Formula & Symmetry & Case & Method & Remark & Computed band gap [eV] & lab value \\
\hline
ScGeSbTe4 & R3m & atomically thin sheet, N = 2 layers & rev-vdW-DF2 & - & 0.22 & - \\
TaIrSi2 (010) surface & Pmn21 & film 11.2 angstroms in thickness & PBEsol & - & 0.00 & - \\
ilmenite-type MgGeO3 & - & - & PBE0@PBE & - & 6.43 & MgGeO3 (Pbca): optical gap = 5.68 eV (polycrystal, 295 K, diffuse reflectance) \\
YScAlN3 & P2/m & - & LDA & - & 0.31 & - \\
ordered CdSe0.5S0.5 & Cm & - & PBEsol+D3 & - & 1.04 & - \\
ordered GeS1.25Se0.75 & - & atomically thin sheet & WC & - & 0.00 & - \\
Ga2TeSe & - & sheet & PBE & - & 1.61 & - \\
diamond cubic Si & Fd-3m & - & B3LYP & - & 1.88 & band gap = 1.12 eV (diamond structure) \\
ordered InAs0.6Sb0.4 (100) surface & Imm2 & film 6.8 angstroms in thickness & LDA & - & 0.46 & InAs0.6Sb0.4 (random alloy without CuPt ordering, F-43m): band gap = 0.12 eV (film, 13 K, photoluminescence) \\
BaAl4 & - & (100) film, about 9 Å thick, with Pb for the outermost Al & revPBE & - & 0.00 & - \\
B1 AgCl (001) surface & - & film 11.2 angstroms in thickness & HSE06@PBE & - & 2.59 & bulk AgCl (Fm-3m): band gap = 3.2 eV (298 K) \\
KYF4 & R-3m & - & HSE06@PBE & - & 9.45 & - \\
WMo2 (010) surface & C2/m & film 4.4 angstroms in thickness & vdW-DF2 & - & 0.00 & - \\
ordered In0.5Ga0.5Se & R3m & atomically thin sheet, N = 2 layers & BLYP+D3(BJ) & - & 0.82 & - \\
WSTe & R3m & sheet, 2 layers & SCAN & doubtful: the gap is so narrow that the bands may be crossed or inverted & 0.06 & - \\
CoPtSi2 & Pmc21 & (010) surface, 11.8 Å film & PBE & - & 0.00 & - \\